First-principles data

According to DFT-r2SCAN, a (101) thin film of CuO (≈8 Å thick, O → S substitution at the outermost O sites) has a net magnetization of 0.1 μB/atom.
According to DFT-PBEsol, the orthorhombic SnCu₂Ag(100) surface [Pmmn] (slab thickness = 4.4 Å) (remark: doubtful) has an average DOS within approximately ±0.2 eV of the Fermi level of 0.449 states/eV per atom.
At the WC level, a 2D slab of rhombohedral MoSeTe [R3m] (2 monolayers) shows a computed min. direct gap of 0.766 eV.
According to PBE+D3(BJ), the Sn_Ga defect in hexagonal GaInS₂ [P6̄m2] (1/8 substitution) (remark: doubtful) has a substitutional energy of 1.5 eV.
According to DFT (LDA), the v_N× defect (site 4 of 4) in monoclinic Mg₂GeSiN₄ [Pc] (calculated in a cell of 32 atoms) has an avg. 1NN radial relaxation around the defect (+ outward, − inward) of -0.045 Å and a maximum host-atom displacement of 0.126 Å.
According to DFT-PBEsol, the rock-salt ZrN(110) surface [Fm3̄m] (slab thickness = 9.7 Å) has an E_vac − EF of 2.8 eV. Experiment gives ZrN (Fm-3m) a work function of 3.9 eV.
At the DFT-PBE level, monoclinic IrRu₂HfO₈ [P2/m] shows an average DOS within approximately ±0.4 eV of the Fermi level of 0.579 states/eV per atom.
According to DFT (LDA), the (101) surface of PtCuAl4 [P4/mmm] (13.4 Å film) has an average DOS within approximately ±0.2 eV of the Fermi level of 0.397 states/eV per atom.
At the DFT-PBEsol level, the trigonal SnInAg(112̄0) surface [P3m1] (slab thickness = 8.7 Å) shows a surface formation energy of 0.5 J/m^2.
At the DFT-PBEsol level, IrSi [P213] shows an E_f of -0.7 eV atom⁻¹. In the lab, IrSi (Pnma) shows a formation enthalpy of -129 kJ/mol.
At the HSE06@PBE level, SnGeSeTe [Pmc21] shows a computed energy band gap of 1.0 eV.
According to DFT-r2SCAN, a neutral W vacancy in SrWO4 [C2/c] (24-atom cell) has a computed width of the largest electronic gap close to EF of 2.006 eV and a computed energy gap between occupied and unoccupied states of 2.006 eV.
At the vdW-DF level, hexagonal Zn₃Mn [P6₃/mmc] shows a computed energy band gap of 0.0 eV.
At the DFT-PBE level, Na4Ag4Se2TeS [I4mm] shows a mixing energy relative to Na₂Ag₂SeTe and Na₂Ag₂SeS in the P4mm structure of 6.629 meV per atom.
According to DFT-PBEsol, the Ga_Al× defect (site 1 of 3) in monoclinic Al₃Ga₂YN₆ [Cm] (36-atom supercell, elemental reference states) (remark: doubtful: it includes the strain energy of another functional's geometry) has a defect formation enthalpy ΔHf of 1.8 eV.
According to DFT-PBEsol, the Ti_La defect in orthorhombic GaLaO₃ [Imma] (1/6 substitution) has a total spin moment per cell of 1 μB and a highest spin magnetic moment among all atomic sites of 0.665 μB.
At the DFT-HSE06 level, vanadium replacing titanium (site 1 of 2) in tetragonal Ti₂ZrHfN₄ [I4̄m2] (1/8 substitution) shows a total spin moment per cell of 0.438 μB and a highest spin magnetic moment among all atomic sites of 1.813 μB.
According to DFT-r2SCAN, monoclinic AlGaS₃ [Cc] has a hole conductivity effective mass (directional harmonic mean) of 1.422 m_e.
According to SCAN, the fluorite-type SrCl₂(110) surface (slab thickness = 12.2 Å) has an E_vac − E_CBM of 1.2 eV.
At the HSE06@PBE level, the (110) surface of HfSnS4 [Imma] (5.1 Å film) shows an E_vac − E_CBM of 4.5 eV.
According to EAM (force field), the hexagonal CuAl(112̄0) surface [P6̄m2] (slab thickness = 5.5 Å) has a surface formation energy of 1.4 J/m^2.
At the DFT-PBE level, Ga substituting for Ge in GeSiO4 [Cmmm] (under +1.6% of biaxial strain in the (001) plane ({001} on the underlying tetragonal axes), 1 in 4) shows a lattice parameter along the a axis of 6.224 Å, a unit cell dimension b of 6.301 Å, a unit-cell parameter c of 2.792 Å, a ⟨d⟩ from the doped site to its 6 NNs of 1.965 Å and a volume change per atom of 0.537 %.
At the DFT (LDA) level, the v_Ta× defect in hexagonal TaSSe [P6₃mc] (calculated in a cell of 24 atoms) shows an average DOS within approximately ±0.4 eV of the Fermi level of 0.558 states/eV per atom.
At the DFT-HSE06 level, a 2D slab of GeO shows a computed energy band gap of 3.7 eV.
At the DFT-PBEsol level, monoclinic Ga₂In₃Al₃P₂As₆ [Pm] shows a ρ of 4.649 g/cm^3, a mean NN distance of 2.450 Å, a lattice parameter along the a axis of 5.772 Å, a unit cell dimension b of 4.081 Å, a unit-cell parameter c of 16.32 Å and an angle β between the conventional lattice vectors a and c of 90.03 °.
At the DFT (LDA) level, a 2D slab of monoclinic SbGaSe₂Te [Cm] (1-layer-thick film) (remark: doubtful) shows an E_vac − EF of 5.3 eV.
At the DFT-PBE level, the rhombohedral SnCdTe₃(112̄0) surface [R3m] (slab thickness = 4.4 Å) shows a surface formation energy of 0.0 J/m^2.
According to DFT-r2SCAN, Sn substituting for As in CaAs2O6 [P-31m] (1 in 6) has a total spin moment per cell of 1 μB and a highest spin magnetic moment among all atomic sites of 0.071 μB.
At the DFT-r2SCAN level, hexagonal SnMn₆YSi₃Ge₂ [P6̄m2] shows an average DOS within approximately ±0.4 eV of the Fermi level of 0.403 states/eV per atom, a spin polarisation in the vicinity of the Fermi level of -18.69 % and a highest spin magnetic moment among all atomic sites of 2.411 μB.
At the DFT-PBEsol level, the (100) surface of Cd5S2Se2Te [I-4m2] (8.6 Å film) shows an ionization potential (IP) of 5.4 eV.
According to DFT-r2SCAN, the (11-20) surface of Y2C electride [R-3m] (5.3 Å film) has a surface formation energy of 1.5 J/m^2.
At the DFT-r2SCAN level, the Nb_W defect in triclinic WHfO₄ [P1̄] (25% Nb-doped) shows an average DOS within approximately ±0.4 eV of the Fermi level of 0.441 states/eV per atom.